## thortveitite-type Cd2As2O7 in C2/m, (110) surface, 5.5 Å film
GGA-PBEsol results
mean distance to the nearest neighbour: 1.800 Å
distance between the film's outermost nuclei: 4.450 Å
shortest distance between two atoms: 1.695 Å

## ordered Mo$_{0.25}$W$_{0.75}$S$_{2}$ in #160, 2D sheet, 1 layer
r2SCAN+D3(BJ) results
electron affinity: 4.1 eV

## ordered Sn$_{0.125}$Si$_{0.375}$Ge$_{0.5}$ in #1, neutral silicon-on-germanium antisite (site 6 of 8), 32-atom cell, from the pure elements
PET-OMAD-S (machine-learned potential) results
formation energy: 0.0 eV

## In2PAs in Pmn21, (100) surface, 8.6 Å film
GGA-PBE results
surface energy: 0.5 J/m²

## 2H-CuInO$_{2}$ in #194, (11$\bar{2}$0) slab, 5.0 Å film
LDA+U results
ionization potential: 5.2 eV

## MoGeSi in #107, (110) slab, 7.0 Å film
GGA-PBE results
work function: 4.2 eV

## monoclinic CuF2 in P21/c, (010) surface, 11.6 Å film
GGA-PBEsol results
surface energy: 0.5 J/m²

## LaYHf$_{2}$O$_{7}$ in #74
GGA-PBEsol results
lattice constant a: 7.464 Å
lattice constant b: 7.465 Å
lattice constant c: 10.58 Å

## Ag$_{6}$GaSn in #187
r2SCAN+rVV10 results
volume: 18 Å³ per atom

## wurtzite CdSe in P63mc, (10-10) surface, 14.8 Å film
LAK results
ionization potential: 5.9 eV
experimental value: CdSe (P63mc): ionisation energy = 6.65 eV

## ordered MoTe$_{0.75}$S$_{0.25}$Se, 2D sheet
r²SCAN results
mean distance to the nearest neighbour: 2.539 Å
height between the outermost atoms: 3.752 Å
lattice constant a: 6.771 Å
lattice constant b: 11.71 Å
mean distance from S to its 3 nearest neighbours: 2.413 Å
mean distance from Te to its 3 nearest neighbours: 2.716 Å

## TiGeO$_{4}$ in #65
WC results
remark: doubtful: it includes the strain energy of another functional's geometry
formation energy: -2.4 eV per atom

## LiSbO$_{3}$ in #148
r2SCAN+D3(BJ) results
formation energy: -1.9 eV per atom

## 2H-SnS$_{2}$, 2D sheet, 2 layers
r2SCAN+D3(BJ) results
electron affinity: 5.2 eV
experimental value: SnS2 (P-3m1): electron affinity = 4.16 eV (single crystal, 300 K, slight surface contamination, possible band bending, XPS and IPES)

## full-Heusler Co$_{2}$FeAl, (110) slab, 8.0 Å film
EAM (force field) results
surface energy: 1.6 J/m²

## Cu$_{15}$Al$_{4}$ in #123
GGA-PBEsol results
density of states within about 0.4 eV of the Fermi level: 0.303 states/eV per atom

## In$_{4}$Ga$_{2}$P$_{3}$As$_{3}$ in #1, neutral missing indium atom (site 4 of 4), 24-atom cell
r²SCAN results
remark: doubtful: the moment doesn't fit the electron count, so bands are partly filled on this k-mesh
net spin moment of the cell: 1.556 μB
largest spin moment on one atom: 0.278 μB

## scheelite ZrGeO$_{4}$, (001) slab, 10.5 Å film
HSE06@PBE results
calculated band gap: 5.8 eV

## ordered Si$_{0.5}$Ge$_{0.5}$ in #25, (010) slab, 21.8 Å film, hydrogen-capped
HSE06@PBE results
ionization potential: 4.8 eV

## Mg$_{2}$NCl in #166, neutral missing magnesium atom, 28-atom cell, from the pure elements
GGA-PBEsol results
formation energy: 4.8 eV

## Fe, thin (001)-oriented layer, about 10 Å thick, with Ru for the outermost Fe
GGA-PBE results
net magnetic moment: 1.8 μB per atom

## GeSi2N4 in Cc, neutral Si-on-Ge antisite, 28-atom cell, from the pure elements
GGA-PBE results
remark: doubtful: it includes the strain energy of another functional's geometry
formation energy: -2.9 eV

## LuSH in P4/nmm, neutral S vacancy, 24-atom cell
r2SCANh results
calculated widest gap near the Fermi level: 1.031 eV
calculated gap between filled and empty levels: 0.000 eV

## MgZn2O3 in Cmc21, (100) surface, 14.6 Å film
SevenNet-0+D3(BJ) (machine-learned potential) results
surface energy: 1.2 J/m²

## MnPS$_{3}$ in #12
GGA-PBE results
remark: not the ground state
net magnetic moment: 1.0 μB per atom

## W$_{2}$Mo in #164, (10$\bar{1}$0) slab, 7.7 Å film
GGA-PBE results
work function: 4.4 eV

## Si$_{4}$Ge$_{2}$CSn in #8
GFN1-xTB (tight binding) results
volume: 20 Å³ per atom

## ordered Ta$_{0.25}$Nb$_{0.75}$N in #5
PET-OMAD-S (machine-learned potential) results
shear modulus (Hill average): 189.6 GPa
Young's modulus (Hill average): 469.9 GPa
highest zone-centre vibration of the computed cell: 544.3 cm⁻¹
energy of mixing from NbN and TaN in the I41md structure: -4.401 meV/atom
Poisson's ratio (Hill average): 0.239
longitudinal speed of sound in a polycrystal: 7.426 km/s

## ordered In$_{0.25}$Al$_{0.25}$Ga$_{0.5}$P in #8, (010) slab, 5.9 Å film
GGA-PBEsol results
ionization potential: 5.7 eV

## ReTe$_{2}$ in #205, (001) slab, 13.1 Å film
GGA-PBE results
work function: 4.6 eV

## GeSi4C4Sn in P3m1, neutral C-on-Si antisite (site 2 of 4), 30-atom cell, from the pure elements
GGA-PBE results
formation energy: 4.4 eV

## BN in #187
LDA results
volume: 8 Å³ per atom
experimental value: BN (F-43m): volume = 5.91 Å³/atom (diffraction)